Simulation summary

When PtNiZnO4 (space group Imma) is calculated with r2SCAN+U, the formation enthalpy is -1.20 eV atom⁻¹.
When Ir3Nd2NaO11 (space group Pn-3) is calculated with r²SCAN, the bulk modulus is 137 GPa.
We ran r2SCAN+rVV10 on La2CoTiS5 (space group Pnma) and found that its net magnetic moment μ is 0.00 μB per atom.
We ran the RPA on a reaction (on r2SCAN's orbitals) on NbCu3Te4 (space group P-42m) and found that its RPA energy release (−ΔE) for the O2 uptake reaction is 6.95 eV per molecule.
In the lab, Ca(ClO4)2 (Pbca) shows a formation enthalpy of -747.8 kJ/mol (298 K). We ran r²SCAN on Ca(ClO4)2 (space group P-3) and found that its formation enthalpy is -0.67 eV atom⁻¹.
When MoPO4 (space group Cmcm) is calculated with r²SCAN, the largest local moment is 1.64 μB, the magnetization is 0.00 T and the energetic preference for ferromagnetism over the lowest-lying alternative ordering is -85 meV per magnetic atom.
We ran r²SCAN on the (001) surface of V4N5 (space group I4/m) and found that its surface energy γ is 1.00 J/m^2.
When PdFe2Sb6 (space group P2_12_12) is calculated with r2SCAN+rVV10, the formation enthalpy is -0.09 eV atom⁻¹.
When TaGaPtTe5 (space group P-3m1) is calculated with r2SCAN+rVV10, the volume per atom is 27.8 Å^3/atom.
When Cu3Si4O10(OH)2 (space group P-1) is calculated with r2SCAN+U+rVV10, the elastic shear modulus is 29 GPa and the elastic modulus is 73 GPa.
We ran HSE on WFeMnBa4SbO12 (space group P4_2mc) and found that its calculated Eg (direct) is 2.05 eV.
We ran r²SCAN on Sr2VO4F (space group C2/c) and found that its volumetric mass density is 3.91 g cm⁻³, its formation energy with respect to competing phases is 32 meV/atom and its atomization energy per atom is 5.89 eV atom⁻¹.
We ran r2SCAN+U on V16Bi3O32 (space group P1) (remark: not an altermagnet) and found that its transport spin polarization for the optimal current direction is 0.00 %, its maximum altermagnetic spin splitting is 0.00 eV and its average AM spin splitting is 0.000 eV.
When Ta2N (phase not stated) is measured, the band gap is 0 eV (metallic, no gap). When Ta2N (space group I4_1/amd) is calculated with r²SCAN, the calculated band-gap energy is 0.00 eV.
We ran r2SCAN+rVV10 on Pb2FeSb (space group C2/m) and found that its volume per atom is 27.2 Å^3/atom.
We ran DD-r2SCANH on calcite-type AlBO3 (space group R-3c) and found that its calculated band-gap energy is 10.12 eV.
We ran r²SCAN on MoTiSi2 (space group Pmc2_1) and found that its volumetric mass density is 5.80 g cm⁻³, its formation energy with respect to competing phases is 139 meV/atom, its atomization energy per atom is 5.42 eV atom⁻¹ and its total DOS at the Fermi energy is 0.48 per eV per atom.
When Mn2CsSbBr2 (space group Cmcm) is calculated with r²SCAN, the volume per atom is 34.9 Å^3/atom.
We ran r²SCAN on Mo3VMgN6 (space group P6_322) and found that its formation enthalpy is -0.87 eV atom⁻¹.
When Hg2PbO2 (space group R-3m) is calculated with r2SCANh, the volume per atom is 22.5 Å^3/atom.
We ran r²SCAN on GaCoB (space group P2/c) (remark: the magnetic order is undecided) and found that its largest local moment is 0.52 μB, its magnetization is 0.00 T, its magnitude of the spin polarisation P at the Fermi energy is 0.00 % and its energetic preference for ferromagnetism over the lowest-lying alternative ordering is -4 meV per magnetic atom.
Experiment gives BeGeN2 (Pmc21) a band gap of 4.9 eV (powder, diffuse reflectance). We ran HSE on BeGeN2 (space group Pna2_1) and found that its calculated band-gap energy is 5.03 eV.
When W2ZrN4 (space group P-31m) is calculated with r2SCAN+rVV10, the formation enthalpy is -1.08 eV atom⁻¹.
We ran r²SCAN on NbIn2Zn2N5 (space group P1) and found that its volumetric mass density is 6.33 g cm⁻³, its formation energy with respect to competing phases is 23 meV/atom and its atomization energy per atom is 4.20 eV atom⁻¹.